Ba2BiTaO6 in R-3, -1% biaxial strain in the (0001) plane | GGA-PBE | unit cell dimension a: 6.087 Å | lattice parameter c: 15.00 Å | theoretical density: 7.873 g/cc | ⟨dNN⟩: 2.187 Å | shortest O–X distance (X in the first shell): 2.010 Å | maximum distance from O to its first-shell neighbors: 2.010 Å
Li2IrCd in F-43m | PET-OMAD-S (machine-learned potential) | average volume per atom: 15.0 Å3/atom
Zn4SnSiO8 in I-4 | LAK (remark: doubtful: it includes the strain energy of another functional's geometry) | heat of formation: -2.03 eV/atom
ordered Cd0.5Hg0.5S0.5Se0.5 in #156, -1.6% [0001] uniaxial strain | GGA-PBEsol | unit cell dimension a: 4.260 Å | lattice parameter c: 6.801 Å | theoretical density: 6.589 g/cc | ⟨dNN⟩: 2.558 Å | shortest Cd–X distance (X in the first shell): 2.525 Å | maximum distance from Cd to its first-shell neighbors: 2.613 Å
MoSi2-type Hf2Cu in I4/mmm | SevenNet-l3i5 (machine-learned potential) (remark: without LO-TO splitting) | highest Γ-point phonon frequency: 154 cm-1
ordered AlP0.25As0.5Sb0.25 in #25 | LDA (remark: doubtful: it includes the strain energy of another functional's geometry) | heat of formation: -0.40 eV/atom
ordered WS1.25Se0.75 in #8, ordered Cm structure with 40% unlike-atom pairs | PBE+D3(BJ) | relative energy vs. the Cm ordering with 35% heteroatomic pairs: -3.331 meV/atom
Ag6F18MnV2 in #2 | PBE+U | largest atomic spin magnetic moment: 3.060 Bohr magnetons
perovskite cesium calcium chloride, ε_biax = -3% in the (110) plane | LDA | lowest q = 0 optical phonon frequency ν_opt (minus sign if imaginary): 31.20 cm-1
AlCs3O3 in #14, [100], [010] shear strain component = +3% | GGA-PBEsol | electron effective mass m*: 0.41 m_e
sodium magnesium fluoride in #62, +3% [100] uniaxial strain | GGA-PBEsol (remark: doubtful) | orientationally averaged effective hole mass (harmonic average): 6.817 m_e
ordered Cd0.5Mg0.5S0.5Te0.5 in #160 | HSE | calculated direct band gap: 1.528 eV
AlAs2B, two-dimensional crystal | GGA-PBE | electron affinity: 3.82 eV
AuB2Co in #38 | GGA-PBE | heat of formation: 0.32 eV/atom
PtSe8Sn2Zr in #12, [001], [010] shear strain component = +3% | r²SCAN | strain energy: 1.170 meV/atom | σ_shear: 0.476 GPa
Li2S7SrTa2 in #139 | GGA-PBEsol | mean density of states in a window of roughly ±0.4 eV centred on EF: 0.165 states/eV per atom
wurtzite zinc oxide in #186, -0.8% [1-100] uniaxial strain | GGA-PBE (remark: without LO-TO splitting) | highest Γ-point phonon frequency: 510 cm-1; vs lab value: ZnO (P63mc): highest zone-centre phonon 552 cm⁻¹ (the silent B1 mode, at 10 K, by inelastic neutron scattering, on a single crystal)
Li2PdSb in #216 | GGA-PBEsol | calculated bandgap energy: 0.00 eV
ordered PbZr0.5Ti0.5O3 in #99, ε_biax = -1.2% in the (001) plane | GLLB-SC | orientationally averaged effective hole mass (harmonic average): 0.610 m_e
Mg2CdZn3O6 in P3m1 | mBJ | calculated direct band gap: 1.637 eV
ordered InP0.5Sb0.5 in #160 | GGA-PBEsol | mean density of states in a window of roughly ±0.2 eV centred on EF: 0.047 states/eV per atom
vanadium(III) oxyfluoride in #4 | PBE+U | magnetization M: 0.67 μ_B/atom
Ge6SeTe5 in #8, +2% equibiaxial strain in (001), other strain components zero | SCAN | orientationally averaged effective hole mass (harmonic average): 0.202 m_e | strain energy: 5.399 meV/atom | ⟨σ∥⟩ (tension positive): 1.631 GPa
ordered Hf0.5Zr0.5GeO4 in #12, +1.5% [010] uniaxial strain | GGA-PBE | average volume per atom: 11.4 Å3/atom
MoO4Si in #65 | GGA-PBE | heat of formation: -2.19 eV/atom
FeNi in #221 | GGA-PBEsol | magnetization M: 1.75 μ_B/atom; vs lab value: FeNi (alloy, Fm-3m): saturation moment per atom 1.64 μB (magnetic induction)
HfTa2Nb2C5 in P-1, P-1 order | AM05 | mean density of states in a window of roughly ±0.4 eV centred on EF: 0.305 states/eV per atom
HfMoSi in #62, [010], [001] shear strain component = +2.25% | WC | mean density of states in a window of roughly ±0.4 eV centred on EF: 0.431 states/eV per atom
AlPtTiW in #99 | GGA-PBE | average volume per atom: 15.5 Å3/atom
ordered InSbSe1.5Te1.5 in #8 | SevenNet-0+D3(BJ) (machine-learned potential) (remark: without LO-TO splitting) | highest Γ-point phonon frequency: 174 cm-1
manganese bismuth in #194 | LDA | magnetization M: 1.54 μ_B/atom; vs lab value: saturation moment per atom 1.98 μB (0 K)
ordered TiPtGe0.6Si0.4 in #160 | LAK | orientationally averaged effective hole mass (harmonic average): 0.637 m_e